First-principles data

## Cr₂MoTe₆ (P3m1)
DFT (r2SCAN) results
E_form: -0.32 eV/atom

## V₅F₁₇ (C2/m)
r2SCAN+U results
calculated band gap: 0.93 eV

## ReOs (Pnma)
DFT-PBE results
atomic volume: 14.6 A^3/atom

## Tl₂Pt₃Se₂S₂ (P2/m)
r2SCAN+rVV10 results
rigidity modulus: 18.5 GPa
modulus of elasticity: 50.7 GPa

## Nb2Mn3Fe (C2)
DFT (r2SCAN) results
density: 7.91 g/cm³
E_hull (compound itself excluded from the hull): 10 meV atom⁻¹
cohesive energy of the solid: 4.55 eV/atom
density of states at the Fermi level: 0.85 per eV per atom

## Ti₂Cu₃ (P4/nmm)
DFT (r2SCAN) results
E_form: -0.14 eV/atom
experiment: formation enthalpy -46.8 kJ/mol (calorimetry)

## cubic double perovskite Sr2MgTeO6 (Fm-3m)
DFT (r2SCAN) results
calculated band gap: 3.44 eV

## NaLi₂Cl₃ (Cmc2₁)
PBE0 results
Eg (PBE0): 7.39 eV

## RbMnO₂ (P2₁/m)
r2SCAN+U+rVV10 results
maximum magnetic moment on an individual atom: 3.29 μB
magnetisation μ0M: 0.00 T
min(E_non-FM) − EFM: -47 meV per magnetic atom

## orthorhombic sodium manganese(III) oxide
hybrid DFT (HSE06) results
E_form: -1.90 eV/atom

## BaSrCaWO₆ (Cm)
DFT (r2SCAN) results
magnetic moment per atom: 0.00 μ_B/atom

## MnB2 (Pbam)
DFT (r2SCAN) results
atomic volume: 8.5 A^3/atom
experiment: MnB2 (P6/mmm): volume 7.92 Å³/atom (diffraction)

## Gd₃NCl₆ (P1̄)
r2SCAN+rVV10 results
E_form: -2.54 eV/atom

## ordered Ba₀.₅Sr₀.₅S (P4/nmm)
r2SCAN+rVV10 results
density: 3.99 g/cm³
E_hull (compound itself excluded from the hull): 25 meV atom⁻¹
cohesive energy of the solid: 5.02 eV/atom

## KTiS₂ (P6₃/mmc)
DFT (r2SCAN) results
remark: the magnetic order is undecided
magnetic moment per atom: 0.00 μ_B/atom

## La₄Mn₃HfO₁₂ (P1̄)
DFT-PBE results
atomic volume: 13.2 A^3/atom

## BaHgTe₂ (R3̄m)
r2SCAN+rVV10 results
atomic volume: 52.5 A^3/atom

## AcPtSi (I4₁md)
DFT (r2SCAN) results
E_form: -1.18 eV/atom

## Ca₂LuF₇ (C2/c)
DFT (r2SCAN) results
E_form: -4.25 eV/atom

## CuFeVO₅ (C2/c)
r2SCAN+U results
min(E_non-FM) − EFM: -71 meV per magnetic atom

## Cr₅ReSi₂ (P4̄m2)
DFT (r2SCAN) results
magnetic moment per atom: 0.00 μ_B/atom

## Mn₂Fe₆O₁₁ (P1)
r2SCAN+rVV10 results
density: 5.25 g/cm³
E_hull (compound itself excluded from the hull): 102 meV atom⁻¹
cohesive energy of the solid: 5.27 eV/atom

## uranyl dichloride (UO₂Cl₂) (C2/m)
r2SCAN+U results
calculated band gap: 2.39 eV

## C15 LuRh₂
DFT (r2SCAN) results
rigidity modulus: 74 GPa
modulus of elasticity: 196 GPa

## α-Li2IrO3 (C2/m)
DFT (r2SCAN) results
density: 7.87 g/cm³
E_hull (compound itself excluded from the hull): -4 meV atom⁻¹
cohesive energy of the solid: 4.69 eV/atom

## MgZrN₂ (R3̄m)
DFT (r2SCAN) results
atomic volume: 11.5 A^3/atom

## ReNi₂Os (Cmcm)
DFT (r2SCAN) results
atomic volume: 12.4 A^3/atom

## ordered Na₀.₅Li₀.₅BF₄ (C2/m)
the Bethe-Salpeter equation (on r2SCAN's bands) results
Bethe-Salpeter binding energy Eb of the first singlet exciton: 2.242 eV
energy separation from S1 to the first bright excitonic state: 0.000 meV
energy of the first non-dark singlet exciton relative to the lowest singlet: 0.000 meV
total oscillator strength of the lowest bright exciton: 0.26 per nm³
first bright exciton's oscillator strength in its most strongly absorbed polarisation: 0.8 per nm³
ΔEST: 224.8 meV

## Ac₂MnTcO₆ (Pmna)
DFT (r2SCAN) results
magnetic moment per atom: 0.20 μ_B/atom

## CsCuHfS3 (Cmcm)
r2SCAN+rVV10 results
atomic volume: 23.2 A^3/atom

## Sr₃Mn₂As₃H (P6̄2m)
DFT (r2SCAN) results
maximum magnetic moment on an individual atom: 3.92 μB
magnetisation μ0M: 0.00 T
min(E_non-FM) − EFM: -141 meV per magnetic atom

## Ca2Y2BeN4 (I4/mmm)
DFT (r2SCAN) results
density: 4.14 g/cm³
E_hull (compound itself excluded from the hull): 23 meV atom⁻¹
cohesive energy of the solid: 5.41 eV/atom